First-principles data

compound & symmetry & case & theory & remark & result & observed \\
\hline
GaAl$_{4}$As$_{3}$Bi$_{2}$ & R3m, No. 160 & - & DFT (PBEsol) & - & V/N 26.2 A^3/atom & - \\
MgAg2GeS4 & I-42m & - & vdW-DF2 & - & V/N 25.1 A^3/atom & - \\
CsRbGeBr$_{4}$ & I4mm, No. 107 & biaxial ε$_{∥}$ = -1%, (110) plane & r²SCAN+D3(BJ)-ATM & - & V/N 36.8 A^3/atom & - \\
TlCdInI$_{3}$Br$_{3}$ & P1, No. 1 & - & HSE06 hybrid DFT & - & computed E$_{g}$ 2.87 eV & - \\
ZrTi$_{2}$O & Cmmm, No. 65 & - & r2SCAN meta-GGA & - & V/N 14.8 A^3/atom & - \\
Y$_{3}$SiC & Pm$\bar{3}$m, No. 221 & cell parameters taken from Sc$_{3}$SiC & AM05 & - & electronic DOS in a window of about ±0.2 eV centered on the Fermi energy 0.312 states/eV per atom & - \\
CdHfO3 & R3c & - & DFT-LDA & - & V/N 12.3 A^3/atom & - \\
Rb2SrCd2S4 & C2/m & -1% biaxial strain in the (001) plane & r2SCAN meta-GGA & - & strain-induced change in total energy 1.230 meV/atom; avg. in-plane stress (+ = tension) -0.690 GPa & - \\
ordered Ga$_{0.5}$Al$_{0.5}$N & Cm, No. 8 & ε_[100] = +0.75%, uniaxial & r2SCAN meta-GGA & - & V/N 10.9 A^3/atom & - \\
CaMgSe2 & P-4m2 & - & PET-OMAD-S (machine-learned potential) & - & κ$_{l}$,avg (300 K) 3.161 W/m-K; κ$_{L}$ (⊥ c, 300 K) 3.782 W/m-K; lattice thermal conductivity parallel to c (300 K) 1.919 W/m-K; average lattice thermal conductivity of the isotopically pure crystal at room temperature 3.216 W/m-K & - \\
AgGeP$_{2}$ & I$\bar{4}$2d, No. 122 & - & MACE-MPA-0 (machine-learned potential) & without LO-TO splitting & highest phonon wavenumber at q = 0 (without LO–TO splitting) 280 cm⁻¹ & - \\
SrN$_{3}$Cl & P2$_{1}$/m, No. 11 & - & r2SCAN meta-GGA & - & computed E$_{g}$ (direct) 4.916 eV & - \\
TiGaB & P$\bar{6}$m2, No. 187 & biaxial ε$_{∥}$ = -1%, (0001) plane & DFT (PBEsol) & - & unit-cell edge length a 3.485 Å; c-axis lattice parameter 3.357 Å; ρ$_{calc}$ 6.037 g/cm3; mean nearest-neighbour distance 2.215 Å; shortest Ti nearest-neighbour distance 2.620 Å; largest Ti–ligand distance in the first coordination shell 2.620 Å & - \\
CuInAl$_{3}$GaS$_{8}$ & R3m, No. 160 & - & DFT (PBEsol) & - & bulk modulus B 90 GPa & - \\
SrCo2Al3 & P6/mmm & - & MS-B86bl & doubtful & electronic DOS in a window of about ±0.2 eV centered on the Fermi energy 0.660 states/eV per atom & - \\
SrMgAg & P4/nmm, No. 129 & - & r2SCAN meta-GGA & - & ρ$_{calc}$ 4.255 g/cm3; mean nearest-neighbour distance 3.057 Å; unit-cell edge length a 4.636 Å; c-axis lattice parameter 7.983 Å; average distance from the Ag site to its 4 nearest neighbors 2.864 Å & - \\
YScGa2N4 & P4mm & on the lattice of YScIn2N4 & r²SCAN+D3(BJ)-ATM & - & computed E$_{g}$ 0.57 eV & - \\
Ba2YZrO6 & C2/m & -1.2% biaxial strain in the (001) plane & optB86b-vdW & - & electronic DOS in a window of about ±0.2 eV centered on the Fermi energy 1.054 states/eV per atom & - \\
NbFeNiSi$_{2}$ & I$\bar{4}$m2, No. 119 & cell parameters taken from ZrFeNiSi$_{2}$ & HSE06 hybrid DFT & without LO-TO splitting & highest phonon wavenumber at q = 0 (without LO–TO splitting) 529 cm⁻¹ & - \\
CaAu$_{2}$In & Fm$\bar{3}$m, No. 225 & - & WC & - & ΔH$_{f}$ -0.62 eV per atom & - \\
ZnO & F-43m & +4.5% uniaxial strain along [001] & PET-OMat-S (machine-learned potential) & - & V/N 12.5 A^3/atom & unstrained ZnO (P63mc): volume 11.90 Å³/atom (298 K, diffraction) \\
Ti$_{2}$InC MAX phase & - & biaxial ε$_{∥}$ = +1.2%, (10$\bar{1}$0) plane & DFT (PBEsol) & - & electron-phonon resistivity at 300 K 12.3 uOhm cm & unstrained Ti2InC (P63/mmc): resistivity 20 μΩ cm (300 K) \\
InAlBSb3 & P3m1 & - & DFT-LDA & - & V/N 26.3 A^3/atom & - \\
Ta$_{5}$Rh & P4/mmm, No. 123 & - & PET-OMat-S (machine-learned potential) & - & V/N 17.5 A^3/atom & - \\